Calculated properties

Zn2MnO3 in Cc by HSE06 → sizes of the largest moments within atomic spheres (Mn) 4.03 μB
TiAu4 in Immm by HSE06 → sizes of the largest moments within atomic spheres (Ti) 0.73 μB
bismuth nickelate (BiNiO3) in R3 by HSE06 → sizes of the largest moments within atomic spheres (Ni) 1.70 μB; vs expt.: BiNiO3 (P-1): ordered moment 1.76 μB (for Ni, 5 K, neutron powder diffraction)
Cu3Al2(SeO3)6 in P2_1/c by HSE06 → sizes of the largest moments within atomic spheres (Cu) 0.77 μB, sizes of the largest moments within atomic spheres (O) 0.11 μB
Cu6IrO8Cl in Fm-3m by HSE06 → sizes of the largest moments within atomic spheres (Cu) 0.72 μB
KCuVCl6 in C2 by HSE06 → sizes of the largest moments within atomic spheres (V) 1.72 μB, sizes of the largest moments within atomic spheres (Cu) 0.67 μB
K3Cu2HgF9 in P-3m1 by HSE06 → sizes of the largest moments within atomic spheres (Cu) 0.85 μB
KVHSe2O7 in P2_1/m by HSE06 → sizes of the largest moments within atomic spheres (V) 0.72 μB